First-principles data

InAlO3 [C2/m] | DFT (PBE) | cell volume per atom: 11 Å3/atom
InGa3P4 [R3m], neutral phosphorus vacancy (V(P)) (site 1 of 4), 32-site supercell | DFT (PBE) | calculated energy gap between occupied and unoccupied states: 0.000 eV
ferroelectric LiTaO3 | MACE-MPA-0 (machine-learned potential) | cell volume per atom: 11 Å3/atom; vs experiment: volume 10.57 Å³/atom (293 K, diffraction)
ZrSiC2 [P63mc] | DFT (PBE) | electron effective mass m*: 0.47 m₀
AuCu2Sn [Cmcm] | DFT (PBEsol) | cell volume per atom: 15 Å3/atom
Na3BN2 [P21/c], Hg substituting for B, 1 in 4 | DFT (PBE) | unit-cell edge length a: 5.872 Å | b lattice parameter: 8.508 Å | lattice parameter c: 7.981 Å | average bond length at the dopant site (2 nearest neighbors): 2.005 Å | ΔV_atom/V_atom: 9.572 %
PtTe [R-3m], sheet, layer count 3 | rev-vdW-DF2 | mean NN distance: 2.620 Å | separation of the outermost nuclei along the surface normal: 17.49 Å | average interlayer spacing: 6.745 Å
SnSi2Ge3 [P3m1], neutral silicon-on-germanium antisite defect (Si(Ge)) (next to 4 Si), 24 atoms per supercell, pure elements as reference | DFT (PBEsol) | E_f: 0.0 eV
PdPb2 [I4/mcm], (1 0 1) surface, thickness t = 4.4 Å | EAM (force field) | surface energy γ: 0.6 J m⁻²
Ge5Si3 [P3m1], neutral silicon vacancy (V(Si)) (site 1 of 3), 32-site supercell | DFT (PBE) | calculated energy gap between occupied and unoccupied states: 0.000 eV
TiNi5BSi2 [Amm2] | MACE-MPA-0 (machine-learned potential) | G_H: 60.06 GPa | isotropic Young's modulus in the Voigt–Reuss–Hill (VRH) scheme: 162.8 GPa | highest zone-center phonon frequency of the computed cell: 520.1 cm^-1 | polycrystalline Poisson's ratio ν (Hill average): 0.355 | aggregate compressional wave velocity V_P: 6.227 km s⁻¹ | polycrystalline transverse sound velocity: 2.950 km s⁻¹
Ge2N2O [Cmc2_1], oxygen-site hydrogen (H(O)), 25% H doping | PBEsol+D3(BJ) | total magnetization of the cell: 0.937 Bohr magnetons | max. atomic spin moment m_s: 0.166 Bohr magnetons
YScInN3 [Imm2], (0 1 0) surface, thickness t = 7.0 Å | DFT (PBEsol) | ionisation energy: 3.9 eV
CuPt-type InAlP2, (11-20) surface, thickness t = 8.0 Å | DFT (LDA) (remark: doubtful: it includes the strain energy of another functional's geometry) | surface energy γ: 0.9 J m⁻²
Zn2Ni2TiSiO8 [Imm2] | hybrid DFT (HSE06) (remark: doubtful: it includes the strain energy of another functional's geometry) | alloy formation enthalpy from the F-43m parent compounds Ni4TiSiO8 and Zn4TiSiO8: 0.427 meV per atom
Mg4Te3S [Pm-3m] | HSE06@PBE | calculated energy band gap: 1.2 eV
InTe [C2/m], (0 1 0) surface, thickness t = 8.9 Å | DFT (PBEsol) | mean NN distance: 2.828 Å | film thickness t from the outermost nuclear positions: 9.836 Å | minimum interatomic distance: 2.804 Å
IrPt7 [Cmmm], iridium-site silver (Ag(Ir)), site fraction 1/4 | DFT (r2SCAN) | DOS within ~0.4 eV of E_F: 1.345 states/eV per atom
Ta8BC3 [P422] | MACE-MPA-0 (machine-learned potential) | B_0: 267 GPa
Cu4InGa3O8 [P2/m], neutral Cu vacancy (site 1 of 2), 32-atom cell | hybrid DFT (HSE06) | calculated largest gap near E_F: 1.478 eV | calculated energy gap between occupied and unoccupied states: 0.000 eV | total magnetization of the cell: 1 Bohr magnetons | max. atomic spin moment m_s: 0.273 Bohr magnetons
rock-salt HfC, (1 1 0) surface, thickness t = 4.9 Å | DFT (PBE) | DOS within ~0.2 eV of E_F: 0.479 states/eV per atom
BaSrZn2O2S2 [Amm2], (0 1 0) surface, thickness t = 9.6 Å | DFT (r2SCAN) | ionisation energy: 4.8 eV
C54 TiSi2, (0 0 1) surface, thickness t = 10.7 Å | DFT (PBE) | vacuum work function: 3.7 eV; vs experiment: TiSi2 (Fddd): work function 4 eV (approximate mid-value of reported values)
Sc4InN5 [Immm], (0 1 0) surface, thickness t = 9.0 Å | r²SCAN+rVV10 | calculated energy band gap: 1.1 eV